| Crystal | Space group | System | Functional | Remark | Result | observed |
|---|---|---|---|---|---|---|
| L11 CuNi | - | -3.6% biaxial strain in (0001), no Poisson relaxation | DFT (PBEsol) | doubtful | largest local spin magnetic moment μ_spin 0.000 μB | - |
| orthorhombic boron nitride | #42 | -0.75% (010) biaxial strain | GFN1-xTB (tight binding) | - | calculated min. direct gap 3.911 eV | BN (hexagonal (layered), P63/mmc): smallest direct gap 6.42 eV (film, 300 K, photocurrent excitation spectroscopy) |
| HfTiO4 | Pmn21 | - | DFT (PBE) | - | a-axis length 3.118 Å; cell length b 9.486 Å; lattice parameter c 4.737 Å; density ρ 6.882 g cm⁻³; mean nearest-neighbour distance 2.003 Å; min. Ti–1NN distance 1.949 Å | HfTiO4 (Pbcn): density 7.21 g/cm³ |
| monoclinic GePbSSe | #6 | -2.4% (001) biaxial strain | PBE0 | - | calculated energy gap 1.46 eV | - |
| cubic lithium niobate | - | - | DFT-LDA | - | calculated min. direct gap 2.414 eV | LiNbO3 (R3c): smallest direct gap 3.8 eV (single crystal, optical absorption) |
| tetragonal AlIn2Sb3 | #119 | lattice parameters set to Ga2AlSb3 values | DFT (PBEsol) | - | calculated energy gap 0.83 eV | - |
| zincblende copper(I) chloride | - | - | rSCAN | - | Hill-averaged Poisson ratio 0.429; longitudinal wave speed c_L in a polycrystal 4.038 km/s; isotropic aggregate V_S 1.423 km/s; Debye temperature from elastic constants 179.7 K | Poisson's ratio 0.396 (zincblende, Hill average from single-crystal stiffnesses, ultrasonic pulse), longitudinal speed of sound 3.512 km/s (zincblende, Hill average from single-crystal stiffnesses, ultrasonic pulse), transverse speed of sound 1.456 km/s (zincblende, Hill average from single-crystal stiffnesses, ultrasonic pulse), Debye temperature 179 K |
| hexagonal BO3PSr3 | #194 | lattice parameters set to Ba3BPO3 values | DFT (PBEsol) | - | mean nearest-neighbour distance 2.107 Å; Sr-site bond distance averaged over the first neighbor shell 2.663 Å | - |
| rhombohedral AlBN2 | #160 | uniaxial strain ∥ [0001]: +1% | DFT (PBEsol) | - | average Poisson strain -0.158 % | - |
| orthorhombic ordered Ge0.875Si0.125 | #25 | +3% (100) biaxial strain | DFT (PBEsol) | - | minimum optical phonon frequency ω_min at the Γ point (imaginary modes negative) 73.22 1/cm | - |
| Mg2Cd2O3S | P4/mmm | - | MACE-MPA-0 (machine-learned potential) | - | Hill shear modulus 49.79 GPa; Young's modulus (Voigt–Reuss–Hill average) 129.6 GPa; stiffness matrix element C11 193.2 GPa; stiffness matrix element C12 65.41 GPa; stiffness matrix element C13 75.05 GPa; stiffness matrix element C33 160.4 GPa | - |
| orthorhombic Ba2GaTe5Y | #36 | uniaxial strain ∥ [001]: -3.6% | CHGNet 0.3.0+D3(BJ) (machine-learned potential) | - | strain energy 1.179 meV atom⁻¹; uniaxial stress (tension positive) -0.287 GPa | - |
| cubic titanium nitride fluoride | #216 | - | GW (G0W0@PBE) | - | calculated min. direct gap 3.368 eV | - |
| tetragonal O4TaV | #113 | lattice parameters set to TaNbO4 values | DFT (PBEsol) | - | mean nearest-neighbour distance 1.995 Å; ⟨d⟩ from the V site to its 6 NNs 2.040 Å | - |
| cubic HfO6Zn2Zr | #225 | - | DFT (PBE) | - | enthalpy of formation -1.91 eV per atom | - |
| TiVGe2 | Pmmm | at 1.5 GPa | DFT (PBE) | - | average DOS within approximately ±0.2 eV of the Fermi level 0.740 states/eV per atom | - |
| LaSb2CoO6 | R3 | at 7.5 GPa | DFT (PBEsol) | - | magnetic moment 0.27 μB per atom | - |
| O3Sn2Zn | - | two-dimensional structure | HSE06 hybrid DFT | - | CBM depth below vacuum 2.54 eV | - |
| ZrTiSi2O8 | P321 | P321 order with 0% unlike pairs | DFT (PBE) | - | enthalpy of formation -2.94 eV per atom | - |
| GaAlN2 | P4/mmm | +1.6% biaxial strain in the (001) plane | PBE0@PBE | - | calculated energy gap 2.99 eV | - |
| orthorhombic selenium | #51 | -1.2% (100) biaxial strain | DFT-LDA | doubtful | ⟨v_F⟩ 11.65 10⁵ m/s | - |
| trigonal MoReS3Se | #156 | - | DFT-LDA | - | average DOS within approximately ±0.2 eV of the Fermi level 0.406 states/eV per atom | - |
| ordered WS1.5Se0.5 | - | two-dimensional structure | PBE0@PBE | doubtful | ionisation energy 5.92 eV | - |
| rhombohedral ordered MnSe0.5Te0.5 | #160 | ferromagnetic order | HSEsol | - | largest local spin magnetic moment μ_spin 4.446 μB | - |
| hexagonal Co3Ge2SiTi3 | #174 | - | DFT-LDA | - | average DOS within approximately ±0.2 eV of the Fermi level 0.817 states/eV per atom; largest local spin magnetic moment μ_spin 0.001 μB | - |
| Cu6MnO8 | R-3m | - | MACE-MPA-0 (machine-learned potential) | - | minimum optical phonon frequency ω_min at the Γ point (imaginary modes negative) -136.4 1/cm | - |
| Al4AsSb3 | P-43m | - | PBE+D3(BJ) | - | minimum optical phonon frequency ω_min at the Γ point (imaginary modes negative) 64.11 1/cm | - |
| GeS2 | P42/nmc | -1.5% biaxial strain in the (001) plane | PBE+D3(BJ) | - | strain energy 4.279 meV atom⁻¹; average in-plane stress (σ_xx + σ_yy)/2 (tensile > 0) -2.061 GPa | - |
| tetragonal ordered In0.5Al0.5Sb | #115 | - | GW (G0W0@LDA) | - | calculated min. direct gap 0.872 eV | - |
| monoclinic ordered W0.125Mo0.875 | #10 | +1.2% [001]/[010] shear strain | DFT (PBEsol) | - | mean nearest-neighbour distance 2.697 Å; min. Mo–1NN distance 2.694 Å; largest Mo–ligand distance in the first coordination shell 2.729 Å | - |
| monoclinic CSi5 | #12 | - | DFT-LDA | - | density ρ 2.601 g cm⁻³; mean nearest-neighbour distance 2.063 Å; a-axis length 18.67 Å; cell length b 3.533 Å; lattice parameter c 5.904 Å; angle β between the conventional lattice vectors a and c 91.09 ° | - |
| WMoSSe3 | Cm | +3.6% shear strain between [010] and [100] | PBE+D3(BJ) | without LO-TO splitting | top zone-centre optical mode 399 1/cm | - |